Computed values

CaHgF4 in P4/mmm, (101) surface / r2SCAN+rVV10 / ionization potential 7.90 eV
tetragonal Gd2YO3ClF2(001) slab in P4/nmm, No. 129 / r2SCAN+rVV10 / ionization potential 7.53 eV
rhombohedral La2AlRhO6(11-20) slab in R-3, No. 148 / r²SCAN / ionization potential 5.22 eV
monoclinic LiCuO2(100) slab in C2/m, No. 12 / r2SCAN+U+rVV10 / ionization potential 6.52 eV
orthorhombic Sn2SiSe4(100) slab in P212121, No. 19 / r2SCAN+rVV10 / ionization potential 5.15 eV
orthorhombic GeSe(100) slab in Pca21, No. 29 / r2SCAN+D4 / ionization potential 4.99 eV; vs observed: GeSe (orthorhombic layered, Pnma): ionisation energy = 5.12 eV ((100) face, UPS)
orthorhombic NaMgSbO4(110) slab in Pbcn, No. 60 / r²SCAN / ionization potential 5.65 eV
orthorhombic Zn2SnSiN4(110) slab in Pna21, No. 33 / r2SCAN+rVV10 / ionization potential 5.62 eV
monoclinic HfZrN2IBr(001) slab in P21/m, No. 11 / r²SCAN / ionization potential 6.38 eV
MgB36N36 in P-3m1, (0001) surface / r2SCAN+rVV10 / ionization potential 4.54 eV
orthorhombic Ba3Ge2Se2(100) slab in Amm2, No. 38 / r2SCAN+rVV10 / ionization potential 3.81 eV
In2Ti5O11 in P21/m, (100) surface / r2SCAN+U+rVV10 / ionization potential 5.56 eV
Ga5SbAs4 in P21, (20-1) surface / r2SCAN+rVV10 / ionization potential 5.04 eV
CsAlSnO4 in P21, (001) surface / r²SCAN / ionization potential 5.51 eV
tetragonal KGaTiO4(100) slab in I-4, No. 82 / r²SCAN / ionization potential 6.69 eV
monoclinic Li3CaMgPN4(110) slab in P21/m, No. 11 / r²SCAN / ionization potential 2.61 eV